First-principles data

| crystal | space group | functional | remark | result | measured |
|---|---|---|---|---|---|
| Cs2ThI2Br4 | C2/m | r²SCAN+D4 | - | mean electronic dielectric constant ε_∞ 3.218; mean long-wavelength refractive index 1.794 | - |
| monoclinic ordered Rb0.2Cs0.4K0.4F | C2/m | DFT (PBEsol) | - | mean electronic dielectric constant ε_∞ 2.242; mean long-wavelength refractive index 1.498 | - |
| triclinic AlBr5ClRb | P1 | r²SCAN+D3(BJ)-ATM | - | mean electronic dielectric constant ε_∞ 2.733; mean long-wavelength refractive index 1.653 | - |
| orthorhombic iridium gallium sulfide (IrGaS) | Pmn21 | DFT (PBEsol) | doubtful | mean electronic dielectric constant ε_∞ 20.27; mean long-wavelength refractive index 4.503 | - |
| Cs3KH4 | Cmmm | r2SCAN meta-GGA | - | mean electronic dielectric constant ε_∞ 2.825; mean long-wavelength refractive index 1.681 | - |
| Y3AlSb4 | R3m | DFT (PBEsol) | doubtful | mean electronic dielectric constant ε_∞ 9.801; mean long-wavelength refractive index 3.131 | - |
| rhombohedral tin hafnium oxide (SnHfO3) | R3m | DFT-LDA | - | mean electronic dielectric constant ε_∞ 5.676; mean long-wavelength refractive index 2.382; linear birefringence (e-ray index minus o-ray index) -0.089 | - |
| rhombohedral ordered In0.2Ga0.8N | R3m | DFT (PBEsol) | doubtful | mean electronic dielectric constant ε_∞ 6.919; orientation-averaged phonon thermal conductivity at 300 K 76.38 W/(m K); lattice thermal conductivity κ_⊥ (normal to c) at 300 K 93.28 W/(m K); c-axis lattice thermal conductivity at 300 K 42.59 W/(m K); isotopically pure lattice thermal conductivity κ_pure at 300 K, averaged over x, y and z 87.89 W/(m K); mean long-wavelength refractive index 2.631 | In0.2Ga0.8N (alloy, P63mc): thermal conductivity 4.7 W/(m K) (film, doped, 125 nm, along c, 295 K, time-domain thermoreflectance) |